First-principles data

Crystal; Space group; expt.; Theory; Mean atomic volume [Å³ per atom]
NbPtGe; Pnma, #62; -; r²SCAN; 16
CaGa2SnN4; I-42m, #121; -; r²SCAN; 14
struvite-type TlMgPO4·6H2O; -; -; r²SCAN+rVV10; 9
FeCo2Al8; Immm, #71; -; r²SCAN; 14
CaPdBi; Pnma, #62; -; r²SCAN; 24
CuInSiS4; I-4, #82; -; r²SCAN; 22
Ta4AlC3 MAX phase; -; volume = 12.64 Å³/atom (293 K, diffraction); r²SCAN; 13
Al4GeO8; C2/m, #12; -; r²SCAN; 10
RbSc2F7; Cmmm, #65; -; r²SCAN+rVV10; 14
bismuth(III) arsenate (BiAsO4); I41/a, #88; volume = 12.58 Å³/atom (diffraction); r²SCAN; 13
HfMnNi4; F-43m, #216; -; r²SCAN; 13
Al2PN; R-3m, #166; -; r²SCAN; 16
TiFe5; Cmmm; -; r²SCAN; 12
Ge(SeO3)2; P21/c, #14; -; r²SCAN; 14
Tb3ThC2; R-3m, #166; -; r²SCAN+rVV10; 24
Bi2FeGaO6; P1, #1; -; r²SCAN+U; 13
NaSi2N3; Cmc21, #36; volume = 10.59 Å³/atom (293 K, diffraction); r²SCAN+rVV10; 10
Ba2MnTeO6; Fm-3m, #225; volume = 13.84 Å³/atom (100 K, diffraction); HSE06; 14
Zr2Fe3Al; P63/mmc, #194; -; r²SCAN; 15
chalcopyrite ZnSiP2; I-42d; -; LAK; 19
Rb2KAsBr6; Fm-3m, #225; -; r²SCAN; 37
LiCa2C3H; P4/mbm, #127; volume = 12.48 Å³/atom (150 K, diffraction); r²SCAN+rVV10; 12
LiMn(CO3)2; P-1; -; HSE06; 9
TiBe; Pm-3m; -; GGA-PBEsol; 12